Computed values

formula & space group & system & lab value & theory & result \\
\hline
RbSH & P2$_1$/m, #11 & - & - & r2SCAN & total magnetic moment per atom 0.00 μ_B/atom \\
Nb$_5$Si$_2$B & Fmmm, #69 & - & - & PBE & formation energy per atom -0.65 eV per atom \\
GaSCl & P$\bar{4}$2$_1$m, #113 & - & - & PBE & formation energy per atom -0.89 eV per atom \\
AgBr & P3m1 & - & AgBr (Fm-3m): band gap = 2.5 eV (powder, UV-vis diffuse reflectance) & HSE06 & calculated energy band gap 2.05 eV \\
La$_5$Sn$_3$ & I4/mcm, #140 & - & - & PBE & theoretical density 6.58 g/cm^3; E$_{hull}$ (compound itself excluded from the hull) 16 meV/atom; atomization energy per atom 4.52 eV per atom; total DOS at the Fermi energy 1.30 per eV per atom \\
BaSc$_2$S$_4$ & Cmcm, #63 & - & - & HSE06 & calculated energy band gap 1.75 eV \\
KAgSe & P4/nmm, #129 & - & - & HSE06 & calculated E$_g$^dir 1.43 eV \\
LiCuThSe3 & Cmcm & - & - & HSE06 & volume 24.1 Å³ per atom \\
CaHgGe & P6$_3$mc, #186 & - & - & r2SCAN & bulk elastic modulus 55 GPa \\
BaFe$_2$Se$_4$ & Cccm, #66 & - & - & r2SCAN & theoretical density 4.76 g/cm^3; atomization energy per atom 4.10 eV per atom \\
Cs$_2$P$_4$S$_{11}$ & C2, #5 & - & - & r2SCAN+rVV10 & formation energy per atom -0.59 eV per atom \\
MgZrNi$_4$ & F$\bar{4}$3m, #216 & - & - & r2SCAN & theoretical density 7.39 g/cm^3; E$_{hull}$ (compound itself excluded from the hull) -36 meV/atom; atomization energy per atom 4.72 eV per atom; total DOS at the Fermi energy 0.49 per eV per atom \\
KVTcO$_5$ & C2/c, #15 & - & - & r2SCAN & formation energy per atom -2.20 eV per atom \\
Ba$_3$SiO$_5$ & I4/mcm, #140 & - & - & G0W0 with the Bethe-Salpeter equation (from r2SCAN) & calculated optical band gap (G0W0-BSE) 5.07 eV; lowest direct excitonic transition energy from G₀W₀ and the Bethe–Salpeter equation 5.10 eV; calculated exciton binding energy included in the optical gap 0.66 eV \\
NiNbF$_6$ & P$\bar{1}$, #2 & - & - & r2SCAN+U & volume 13.3 Å³ per atom \\
Bi$_2$B$_2$O$_3$Te$_3$ & P$\bar{1}$, #2 & - & - & r2SCAN+rVV10 & volume 22.8 Å³ per atom \\
RbNa$_2$BO$_3$ & Pmmn, #59 & - & volume = 13.81 Å³/atom (diffraction) & r2SCAN & volume 13.6 Å³ per atom \\
TaNbCN & R3m, #160 & - & - & r2SCAN & volume 11.1 Å³ per atom \\
Sr$_2$ZnAs$_2$ & Cmc2$_1$, #36 & - & - & HSE06 & total magnetic moment per atom 0.00 μ_B/atom \\
Li$_4$MgP$_2$ & R3m, #160 & - & - & LAK & formation energy per atom -0.78 eV per atom \\
Ba$_3$MnFe$_2$O$_9$ & P6$_3$mc, #186 & - & - & HSE06 & volume 12.7 Å³ per atom \\
CsCuHfSe$_3$ & Cmcm, #63 & - & - & r2SCAN+rVV10 & formation energy per atom -1.32 eV per atom \\
CsAlCl$_4$ & I$\bar{4}$, #82 & - & - & DD-r2SCANH with spin-orbit coupling & calculated energy band gap 9.11 eV \\
YbZnSn & P6$_3$mc, #186 & - & - & r2SCAN & formation energy per atom -0.61 eV per atom \\
Sc$_2$Fe$_3$Si & P6$_3$/mmc, #194 & - & - & r2SCAN & theoretical density 5.45 g/cm^3; E$_{hull}$ (compound itself excluded from the hull) -46 meV/atom; atomization energy per atom 4.89 eV per atom; total DOS at the Fermi energy 0.20 per eV per atom \\
Be$_2$SiON$_2$ & I$\bar{4}$m2, #119 & - & - & r2SCAN & volume 7.8 Å³ per atom \\
Sr3MoO6 & P21/c & no spin & - & PBE & theoretical density 5.03 g/cm^3; atomization energy per atom 5.61 eV per atom \\
Li$_2$BaMg$_2$Te$_4$ & C222, #21 & - & - & PBEsol & total magnetic moment per atom 0.00 μ_B/atom \\
Ti$_2$MoAl & P4/mmm, #123 & - & - & PBE & formation energy per atom -0.34 eV per atom \\
Fr2IBr5 & C2/m & - & - & r2SCAN+rVV10 & total magnetic moment per atom 0.00 μ_B/atom \\
Sr$_2$FeSbO$_6$ & Fm$\bar{3}$m, #225 & - & - & r2SCAN+rVV10 & total magnetic moment per atom 0.00 μ_B/atom \\
BaSc$_2$F$_8$ & Cmmm, #65 & - & - & r2SCAN+rVV10 & modulus of rigidity 30 GPa; Young's modulus of elasticity 76 GPa \\